| compound | symmetry | system | functional | remark | result | experiment |
|---|---|---|---|---|---|---|
| CdHgMg2Te4 | I-4, #82 | (001) plane strained biaxially by +3%, remaining dimensions unchanged | DFT-PBEsol | - | electron effective mass m* 0.09 m0 | - |
| CdHgMg2Se4 | P3m1, #156 | - | hybrid DFT (HSE06) | - | E_form -1.0 eV/atom | - |
| La4Pd3Rh | P-1, #2 | +1% equibiaxial strain in (001) | DFT (r2SCAN) | - | N(E) within ~0.4 eV of E_F 0.683 states/eV per atom; energy relative to the unstrained structure 1.274 meV atom⁻¹; average in-plane stress (tensile positive) 0.794 GPa | - |
| C3N6Y2 | C2/m, #12 | - | DFT (r2SCAN) | - | electron effective mass m* 0.80 m0 | - |
| C2H8N2 | P2_1/c, #14 | - | PBEsol+D3(BJ) | doubtful | hole effective mass (harmonic mean over directions) 1.520 m0 | - |
| Mo2Se2Te4V | P3m1, #156 | - | vdW-DF2 | - | magnetic moment 0.1 μ_B/atom | - |
| anti-K2NiF4-type As2Ca4O | - | - | DD-r2SCANH | - | calculated E_gap 2.2 eV | - |
| CoPd2Pt | I-4m2, #119 | fixed CoPtNi2 cell | HSE12 | - | calculated E_gap 0.0 eV | - |
| GaPt4Y4 | C2/m, #12 | - | HSE03 | - | cell volume per atom 22 Å³ per atom | - |
| 2H-TaS2 | P63/mmc | +1.2% uniaxial strain along [1-100] | optB88-vdW | - | cell volume per atom 20 Å³ per atom | unstrained TaS2 (P63/mmc): volume = 19.18 Å³/atom (diffraction) |
| AlAs5B2Ga2 | P1, #1 | Cm ordered phase, 42% dissimilar pairs | DFT-PBEsol | - | cell volume per atom 19 Å³ per atom | - |
| NiSi4TiW2 | Pm, #6 | under uniaxial strain of +2.4% in the [010] direction | DFT-PBEsol | - | N(E) within ~0.2 eV of E_F 0.695 states/eV per atom; energy relative to the unstrained structure 2.063 meV atom⁻¹; uniaxial stress (+ tensile, − compressive) 2.533 GPa | - |